Simulation summary

MACE-MPA-0 (machine-learned potential) predicts that cubic double perovskite Ba₂YNbO₆ has a mean atomic volume of 15.7 Å3/atom. When it is measured, the volume is 14.99 Å³/atom (diffraction).
PET-OMat-S+D3(BJ) (machine-learned potential) predicts that Ta₃VO₁₀ (Pm, no. 6) (+0.8% equibiaxial strain in (001)) has a mean atomic volume of 13.7 Å3/atom.